DFT results

Formula & Symmetry & Case & Method & Remark & Result & measured \\
\hline
Mn$_4$CoNi$_{15}$ & P4/mmm, #123 & - & r²SCAN & doubtful: it includes the strain energy of another functional's geometry & energy of formation -0.16 eV/atom & - \\
CaTiBr$_6$ & R$\bar{3}$, #148 & - & GGA-PBEsol & - & energy of formation -1.61 eV/atom & - \\
InSb2Se4 & C2/m & C2/m order with 40% unlike pairs & OFR2 & - & computed band gap 0.00 eV & - \\
Rb2HCl & P4/mmm & - & HSE & - & computed smallest direct gap 4.531 eV; hole mass (harmonic mean over directions) 1.555 m_e & - \\
V$_2$Ta$_3$Nb$_2$C$_7$ & R3m, #160 & uniaxially strained by +2.4% along [0001], zero transverse strain & r²SCAN & - & mean distance to the nearest neighbour 2.198 Å; shortest distance from V to its first shell of neighbours 2.140 Å; longest distance from V to its first shell of neighbours 2.181 Å & - \\
Cd$_2$Zr$_3$O$_8$ & C2/m, #12 & - & GGA-PBEsol & - & volume 14.1 Å³/atom & - \\
Hf$_4$Co$_2$Cu & R$\bar{3}$m, #166 & uniaxially strained by +2.4% along [0001], zero transverse strain & GGA-PBEsol & - & density of states within about 0.2 eV of the Fermi level 0.998 states/eV per atom; energy relative to the unstrained cell 4.766 meV/atom; uniaxial stress, positive in tension 3.925 GPa & - \\
In$_4$SnTe$_4$ & Pa$\bar{3}$, #205 & - & PET-MAD-S 1.6 (machine-learned potential) & - & volume 34.6 Å³/atom & - \\
BaScAl$_2$O$_6$ & R$\bar{3}$, #148 & - & MACE-MPA-0 (machine-learned potential) & - & volume 15.0 Å³/atom & - \\
Sc$_3$Mn$_2$Pd & P4/mmm, #123 & lattice fixed to that of Ti$_3$Mn$_2$Pd & r²SCAN & - & net moment 0.44 μB/atom & - \\
Ta$_4$RhSi & I422, #97 & - & MACE-MPA-0 (machine-learned potential) & - & elastic constant C44 75.02 GPa; Poisson's ratio (Hill average) 0.364; longitudinal speed of sound in a polycrystal 5.075 km/s; transverse speed of sound in a polycrystal 2.349 km/s; elastic Debye temperature 307.6 K & - \\
L12 VPt$_3$ & - & - & DFT-LDA & doubtful: the run may have ended in a false, metastable or unconverged electronic or spin state & net moment 0.00 μB/atom & saturation moment per atom = 0.0253 μB (Cu3Au type, atomically ordered) \\
ordered Ga$_{0.625}$Al$_{0.375}$As$_{0.125}$Sb$_{0.875}$ & Pmm2, #25 & - & HSE & - & computed band gap 0.93 eV & - \\
MoPt & Pmma, #51 & - & r²SCAN & - & energy of formation -0.35 eV/atom & - \\
NiAl$_3$ & Pmmm, #47 & (001) biaxial strain, ε = -1.6% & DFT-LDA & doubtful & energy relative to the unstrained cell 3.204 meV/atom & - \\
LuTaN2 & P63/mmc & - & PET-OMAD-S (machine-learned potential) & - & energy of formation -1.63 eV/atom & - \\
Ti3VCrN5 & R3m & - & r²SCAN & - & density of states within about 0.2 eV of the Fermi level 0.467 states/eV per atom; spin polarisation near the Fermi level 16.29 %; largest spin moment on one atom 2.640 μB & - \\
NiLi$_2$CuO$_4$ & P2/m, #10 & - & GGA-PBEsol & doubtful & volume 8.5 Å³/atom & - \\
TiCoAl & P$\bar{6}$2m, #189 & - & GGA-PBEsol & - & energy of formation -0.53 eV/atom & - \\
rock-salt PbTe & Fm$\bar{3}$m, #225 & - & GGA-PBEsol & - & volume 33.4 Å³/atom & volume = 29.18 Å³/atom (diffraction) \\
C$_9$H$_5$F$_3$MoO$_3$ & P1, #1 & at 2 GPa & PET-OMat-S+D3(BJ) (machine-learned potential) & without LO-TO splitting & top optical phonon 3226 cm-1 & C9H5F3MoO3 (P1) at ambient pressure: highest zone-centre phonon = 3126 cm⁻¹ (ATR infrared spectroscopy) \\
MoO$_3$-II & P2$_1$/m, #11 & - & B1WC & - & computed band gap 3.18 eV & MoO3 (α): band gap = 3.0 eV (approximate, reported values vary from 2.7 to 3.2 eV) \\
VMoCu$_{14}$ & Imm2, #44 & lattice fixed to that of VMoNi$_{14}$ & GGA-PBEsol & - & net moment 0.10 μB/atom & - \\
S & P$\bar{1}$, #2 & at 1.5 GPa & rev-vdW-DF2 & - & volume 23.4 Å³/atom & S (Fddd) at ambient pressure: volume = 26.15 Å³/atom (293 K, diffraction) \\
C$_2$INO & P$\bar{1}$, #2 & - & vdW-DF-C09 & - & mean electron mass 2.16 m_e & - \\
Sc$_2$InSbO$_6$ & R3, #146 & - & r²SCAN & - & density 5.502 g/cm³; mean distance to the nearest neighbour 2.106 Å; lattice constant a 5.562 Å; lattice constant c 14.28 Å; mean distance from the In site to its 3 nearest neighbours 2.195 Å & - \\
Ca$_3$CoO & Pm$\bar{3}$m, #221 & - & PET-OMat-S (machine-learned potential) & - & lowest optical phonon at the zone centre (negative if imaginary) 100.5 cm⁻¹ & - \\
KAlSe2 & I4/mcm & - & GGA-PBEsol & - & shear modulus (Hill average) 17.11 GPa; Young's modulus (Hill average) 42.33 GPa; elastic constant C11 44.85 GPa; elastic constant C12 14.45 GPa; elastic constant C13 10.12 GPa & - \\
Ti$_2$WFe$_3$ & P4/mmm, #123 & - & GGA-PBEsol & - & lowest optical phonon at the zone centre (negative if imaginary) 103.2 cm⁻¹ & - \\
Ca2Si3O8 & C2/m & - & HSE & - & computed band gap 6.31 eV & - \\
Pb$_2$KCuS$_2$F$_2$ & P$\bar{4}$m2, #115 & lattice fixed to that of Pb$_2$AgCuS$_2$F$_2$ & r²SCAN & - & mean electron mass 0.37 m_e & - \\
Li$_2$MgC$_2$O$_6$ & R$\bar{3}$, #148 & - & rSCAN & - & hole mass (harmonic mean over directions) 3.991 m_e & - \\